Li2CaGeO4 in I-42m was studied in G₀W₀@r2SCAN, where its calculated difference between the direct and fundamental G0W0 band gaps without excitonic effects equals 0.05 eV.

Within r²SCAN, the (102) surface of AgMg2GaS4 in I-42m is found to have a surface energy per unit area of 0.6 J/m2.

Ti4PdZn in P4/mmm, No. 123 was studied in r²SCAN, where its bulk elastic modulus equals 135 GPa.

NaMgAs in P4/nmm, No. 129 was studied in r2SCAN+rVV10, where its net spin moment equals 0.0 μB/atom.

BaMnGaF7 in C2/c, No. 15 was studied in r2SCAN+U, where its largest site-resolved magnetic moment equals 4.24 Bohr magnetons, its J_s equals 0.00 T and its magnetic energy difference ΔE = E_other − E_FM (lowest-energy other order) equals -6 meV per magnetic atom.

Mg4HgSe5 in R3m, No. 160 was studied in HSE06, where its calculated min. direct gap equals 1.68 eV, its mass density equals 4.26 g/cm^3 and its ΔE vs. competing phases equals 10 meV per atom.

Within r²SCAN, TiTa4 in C2/m is found to have a bulk elastic modulus of 181 GPa.

Within r²SCAN, Ca5Ga6O14 in Cmc21, No. 36 is found to have an average volume per atom of 14 A^3/atom.

ErCr4Al8 in I4/mmm was studied in r²SCAN (remark: 4f moments left out), where its largest site-resolved magnetic moment equals 2.87 Bohr magnetons, its J_s equals 0.00 T, its spin polarization ratio at the Fermi energy (absolute value) equals 0.00 % and its magnetic energy difference ΔE = E_other − E_FM (lowest-energy other order) equals -405 meV per magnetic atom.

HgPdTeO6 in P-31c, No. 163 was studied in r2SCAN+rVV10, where its net spin moment equals 0.0 μB/atom.

Zn2SnS4 in I-4 was studied in r²SCAN, where its average volume per atom equals 22 A^3/atom.

Within r²SCAN, AgZn2AlO4 in I-42m, No. 121 is found to have an average volume per atom of 12 A^3/atom.

Within r2SCAN+U, the ZnNi9O10 (2-21) surface in P-1, No. 2 is found to have an ionization energy of 5.2 eV.

Within r2SCAN+rVV10, In2TeSe in P-6m2, No. 187 is found to have a heat of formation of -0.5 eV per atom.

Within spin-polarised G₀W₀@HSE06 (with PBEsol+U's spin-orbit coupling added), Al2VO5 in C2/c, No. 15 (start: HSE06) is found to have a G0W0(HSE06) quasiparticle gap including SOC of 3.77 eV, an exchange splitting of the conduction band minimum from G0W0 on top of HSE06 including spin-orbit coupling of 0.00 eV and a HSE06+G0W0+SOC energy of the lowest empty d level relative to the conduction band minimum of 0.00 eV.

the Th3Bi2N2 (103) surface in I4/mmm, No. 139 was studied in r²SCAN, where its electron work function equals 3.2 eV.

CdZn4S5 in Imm2, No. 44 was studied in an optimally tuned hybrid with spin-orbit coupling, where its calculated energy gap equals 3.5 eV. When CdZn4S5 (alloy, F-43m) is measured, the band gap is 3.25 eV (film, 190 nm, optical absorption).

Within AFQMC on cohesion (with the RPA's size correction), Mg2GaSbO6 in R3, No. 146 is found to have an atomisation energy per atom calculated with AFQMC of 4.876 eV per atom and a fraction of the cohesive energy due to electron correlation of 40 %.

K2HgSnTe4 in I-42m, No. 121 was studied in AFQMC on cohesion (with the RPA's size correction), where its atomisation energy per atom calculated with AFQMC equals 2.58 eV per atom and its fraction of the cohesive energy due to electron correlation equals 49 %.

Within r²SCAN, Ta2Mn3Si in P63/mmc (remark: not an altermagnet) is found to have a current spin polarization along the optimal direction of 0.00 %, a maximum altermagnetic spin splitting of 0.00 eV and an average altermagnetic spin splitting of 0.000 eV.

Within r²SCAN, Ca5Y3Mn3Ti5O24 in P1 is found to have an average volume per atom of 11 A^3/atom.

the ScAl3N4 (010) surface in Cm, No. 8 was studied in r²SCAN, where its surface energy per unit area equals 1.9 J/m2.

CaCr2Se4 in P2/m, No. 10 was studied in r²SCAN, where its modulus of rigidity (G) equals 35 GPa and its Young's modulus equals 88 GPa.

The (150) surface of Sr2AuN in Cmcm was studied in r²SCAN, where its surface energy per unit area equals 0.6 J/m2.